DFT results

compound	symmetry	case	method	remark	result	measured
Sc₄Ru₂NiGa	R-3m	-	HSE03	-	density of states within about 0.4 eV of the Fermi energy 0.416 states/eV per atom	-
(110)-oriented ScTa₄Fe₅ surface	P4/mmm	6.4 Å thick film	HISS	doubtful: it includes the strain energy of another functional's geometry	γ_surf 2.27 J/m²	-
ScCd₃InO₆	R3m	Au_Cd center (site 2 of 3), sublattice concentration 1/12	DD-RSH-CAM	-	calculated E_LUMO − E_HOMO 1.466 eV; net spin magnetisation per cell 1 μ_B; largest on-site spin moment 0.369 μ_B	-
KSeO4	P-1	-	vdW-DF-cx	-	V/N 16.4 Å³/atom	-
TiNb₅C₂N₄	P1	O_C center (next to 6 Nb), sublattice concentration 1/8	DFT (PBEsol)	-	density of states within about 0.4 eV of the Fermi energy 0.403 states/eV per atom	-
TaMoRh8	Cmmm	-	DFT (PBEsol)	-	bulk modulus B_0 282 GPa	-
CuHg₂GaS₄	I-4	Al_Hg center (site 1 of 2), sublattice concentration 1/8	r2SCAN meta-GGA	-	unit-cell edge length a 5.667 Å; lattice parameter c 10.88 Å; average distance from the dopant site to its 4 nearest neighbors 2.312 Å; volumetric strain based on volume per atom -0.606 %	-
ZrNbO₄	C2/m	-	TM	-	calculated maximum bandgap in the neighbourhood of the Fermi energy 2.381 eV; calculated E_LUMO − E_HOMO 0.134 eV	-
Hf₃Cu₄SiGe	P-6	-	DFT-LDA	-	calculated band-gap energy 0.00 eV	-
YFeGe₂	R-3m	-	r2SCAN meta-GGA	not the ground state; doubtful	bulk modulus B_0 94 GPa	-
Li2BrI	I-42d	(110) surface, 4.3 Å film	HSE06 hybrid DFT	-	calculated band-gap energy 5.83 eV	-
BaPd₈P₂	C2/m	V_P[0] center, cell size N_atoms = 33	r2SCAN meta-GGA	-	density of states within about 0.4 eV of the Fermi energy 0.485 states/eV per atom	-
Sr₂Ir₂GaSi	P4mm	-	r2SCAN meta-GGA	-	density of states within about 0.4 eV of the Fermi energy 0.452 states/eV per atom	-
(11-20)-oriented PbSnO₃ surface	R-3	10.9 Å thick film	HSE12s+SOC	-	calculated band-gap energy 3.97 eV	bulk PbSnO3 (Fd-3m): band gap = 2.8 eV (powder, UV-vis diffuse reflectance)
YScPd2Ga2	P-3m1	-	DFT-LDA	-	density of states within about 0.2 eV of the Fermi energy 0.600 states/eV per atom	-
Zn₂CdInGa₂	P4mm	-	r2SCAN+D3(BJ)-ATM	doubtful	ΔE_mix vs. P4/nmm ZnInGa and P4/nmm ZnCdGa 3.867 meV atom⁻¹	-